Calculated properties

* TaCr2 (Fd-3m): r²SCAN+rVV10 formation energy from the elements 0.04 eV per atom [experimental value: formation enthalpy = -27 kJ/mol, or -0.0933 eV/atom (cubic, 298 K)]
* chalcopyrite CuBS2: strained cells' levels (r²SCAN, without spin-orbit coupling) electron DP constant 3.1 eV
* cubic zinc peroxide: r2SCAN density 5.59 g/cc, ΔE vs. competing phases 213 meV atom⁻¹, cohesion energy 3.27 eV per atom [experimental value: density = 5.5 g/cm³ (298 K)]
* HgZn3Se4 (Pmn21): strained cells' stresses (r²SCAN) longitudinal elastic constant supplied to AMSET 93 GPa
* GaHg2AgS4 (I-42m): r²SCAN, harmonic lowest Γ-point optical phonon frequency (r2SCAN, negative if imaginary) 24 cm-1, highest optical phonon frequency at the Gamma point calculated with r2SCAN without LO/TO splitting 332 cm-1, minimum r2SCAN phonon frequency at cell-doubling zone-boundary points (negative if imaginary) 15 cm-1, softest unstable phonon frequency calculated with the r2SCAN functional (negative, or 0 if there is none) 0 cm-1, r²SCAN maximum phonon frequency ω_max 350 cm-1, mode-averaged phonon frequency ω_avg from the r2SCAN meta-GGA 169 cm-1
* Ca5Cr2N7 (P-1): TASK calculated TASK band gap indirectness (E_dir − E_g) 0.02 eV
* TaV2C (P4/nmm): PBEsol cell volume per atom 12.3 Å³/atom
* ordered CdGeAs0.5P1.5 (C2): HSE06 calculated minimum direct band gap 1.35 eV, bandgap calculated with spin–orbit coupling (SOC) 1.33 eV, density 4.82 g/cc, ΔE vs. competing phases 4 meV atom⁻¹
* AlCa2O3Br (P4/nmm): HSE06 calculated minimum direct band gap 6.24 eV
* monoclinic magnesium tungstate: QSGW calculated electronic band gap 6.47 eV [experimental value: band gap = 4.06 eV (wolframite, direct, optical absorption)]
* Ag3HgI3 (C2/m): r²SCAN+rVV10 net spin moment 0.00 μB per atom
* manganese orthovanadate (Cmce): r²SCAN+U density 4.24 g/cc, ΔE vs. competing phases -18 meV atom⁻¹
* Zn2Cu10Ca (Fmmm), (012) surface: r2SCAN work function 4.13 eV
* ZrYN2 (R-3m): r2SCAN rms electron velocity at the Fermi level 8.89 10⁵ m/s, plasma frequency along the a axis 5.93 eV, b-axis plasma energy ħω_p 5.93 eV, unscreened plasma frequency along c 6.35 eV
* Lu2V2O7 (P-1): r²SCAN+U largest atomic magnetic moment 1.24 Bohr magnetons, μ_0M 0.15 T, energy of the lowest non-ferromagnetic order relative to the ferromagnetic state 1 meV per magnetic atom [experimental value: Lu2V2O7 (Fd-3m): ordered moment = 0.95 μB (powder, for V, 5 K, SQUID saturation moment per V), net moment = 0.176 μB/atom (at 5 K, by magnetisation measurements, on a polycrystal)]
* Sm3TiSb5 (P63/mcm), (21-30) surface: PBEsol work function 3.64 eV
* Ta2Mo (I4/mmm): linear response in r²SCAN electron-phonon mass enhancement parameter λ 0.71
* CoNiO3 (R-3): r2SCAN net spin moment 0.20 μB per atom
* Al2ScB6 (P6/mmm): r2SCAN average C_abs/V of a small sphere in water (λ = 700–1350 nm) 6.8 μm² per μm³, average C_abs/V of a small sphere in water (λ = 400–700 nm) 22.1 μm² per μm³
* HfZnN2 (P3m1): r²SCAN, averaged at 300 K, over all directions average hole effective mass 0.58 m₀
* BiAuBa2 (Fm-3m): HSE06 frequency of the highest optical mode at Γ calculated with the HSE06 hybrid functional, neglecting LO–TO splitting 84 cm-1, absolute Raman efficiency of the dominant line above 50 cm⁻¹ at the HSE06 level 3666.6 10⁻⁹ per cm and steradian, HSE06 differential Raman cross section per unit volume summed over all non-LO lines above 50 cm⁻¹ 3666.6 10⁻⁹ per cm and steradian, strongest-peak-to-total Raman area ratio A_peak/A_total (HSE06) 100 %, wavenumber of the most intense Raman band calculated with HSE06 84 cm-1
* ordered HgTe0.75S0.25 (P-4m2), (114) surface: r²SCAN+rVV10 γ_surf 0.25 J m⁻²
* VScO3 (Ibca): r2SCAN formation energy from the elements -3.23 eV per atom
* Bi4Sb3Te (R3m): r²SCAN+rVV10 density 8.60 g/cc, ΔE vs. competing phases 56 meV atom⁻¹, cohesion energy 2.62 eV per atom, DOS at the Fermi level 0.56 per eV per atom
* AlOF (Pnma): r²SCAN+rVV10 formation energy from the elements -3.53 eV per atom
* ZnCu2SiTe2S2 (C2): an optimally tuned hybrid (PBE-based, with a spin-orbit correction) offset of the lowest direct gap above the band gap, calculated with the optimally tuned hybrid 0.01 eV
* Bi3Te2Se2 (C2/m), (101) surface: r²SCAN+rVV10 work function 3.99 eV
* Ga2Si2O7 (C2/c): r²SCAN+rVV10 elastic shear modulus 72 GPa, E 183 GPa
* SnSc2Te4 (C2/m): G0W0 with spin-orbit coupling calculated electronic band gap 0.59 eV
* Zn2VN3 (Cmc21): r2SCAN density 5.40 g/cc, ΔE vs. competing phases -125 meV atom⁻¹, cohesion energy 4.26 eV per atom
* Pr4AsSe3 (I4/mmm): r²SCAN+rVV10 density 6.67 g/cc, ΔE vs. competing phases 3 meV atom⁻¹, DOS at the Fermi level 0.42 per eV per atom
* Ni4Sc3Y (R-3m): r2SCAN B_0 95 GPa